Simulation summary

* BaAl2TeSe6 (P1, triclinic): PBE theoretical density 4.16 g/cm³, E_hull (compound itself excluded from the hull) 106 meV atom⁻¹, atomisation energy per atom 3.51 eV atom⁻¹
* GeP2 (Pmc21, orthorhombic): r2SCAN+rVV10 conduction-band density of states effective mass 1.15 m0, lightest principal electron mass 0.13 m0, largest principal value of the conduction-band effective mass tensor 3.96 m0, vertical energy gap from the conduction band edge to the next band up 0.29 eV, hole DOS mass 2.27 m0, hole effective mass in the lightest direction 0.43 m0
* BaHI (P4/nmm, tetragonal): PBEsol magnetization M 0.00 μB/atom
* LiIr2Sn (Fm-3m, cubic): r2SCAN magnetization M 0.00 μB/atom
* CaNbPt (F-43m, cubic): r2SCAN α_sol (flat surface) 45 %, localized surface plasmon resonance quality factor −ε1/ε2 at 633 nm 0.27, reflectivity R(λ = 633 nm) 55 %, visible light transmittance of a film 10 nm thick 34 %
* KHCO2 (Cmcm): r2SCAN optical permittivity ε_opt 2.18, wavenumber of the lowest optical phonon at the Γ point 75 cm^-1, maximum zone-center phonon frequency with LO-TO splitting 2931 cm^-1
* 1T-TiTe2: r2SCAN+D4 mean atomic volume 27.7 Å³/atom [experimental value: volume = 26.76 Å³/atom (diffraction)]
* GeWO4 (C2/c, monoclinic): r2SCAN+D4 magnetization M 0.00 μB/atom
* Tl2I3Br (C2/m, monoclinic): G0W0 with spin-orbit coupling calculated electronic band gap 2.30 eV
* Sb2SeI (P-3m1): r2SCAN+rVV10 theoretical density 5.69 g/cm³, E_hull (compound itself excluded from the hull) 45 meV atom⁻¹, atomisation energy per atom 2.64 eV atom⁻¹, density of states at the Fermi energy 0.01 per eV per atom
* CaCuSi (P63/mmc, hexagonal): r2SCAN+rVV10 maximum local magnetic moment 0.05 Bohr magnetons, saturation magnetic polarisation Js 0.04 T, absolute DOS spin polarization at EF 49 %
* Li2NiF4 (Cmmm, orthorhombic): r2SCAN+U (remark: the magnetic order is undecided) maximum local magnetic moment 1.73 Bohr magnetons, saturation magnetic polarisation Js 0.00 T, FM stabilisation energy against the most favourable competing order 0.0 meV per magnetic atom